Calculated properties

As measured, Cd0.25Zn0.75O (alloy, P63mc) has a band gap of 2.46 eV (film, near-band-edge luminescence). HSE06@PBE predicts that a neutral missing oxygen atom (v_O) (site 3 of 4) in ordered Cd0.25Zn0.75O in P3m1 (32-site supercell) has a calculated largest eigenvalue gap in the neighborhood of the Fermi level of 1.985 eV and a calculated E_LUMO − E_HOMO of 1.985 eV. r2SCANh gives an arsenic substitutional on sulfur (As_S) (site 5 of 5) in ordered ZrSnS3.5Se0.5 in Cm (1-in-14 replacement) (remark: doubtful: the step to a band edge, which was taken from another method's bands, may not hold here) a calculated largest eigenvalue gap in the neighborhood of the Fermi level of 0.310 eV and a calculated E_LUMO − E_HOMO of 0.310 eV.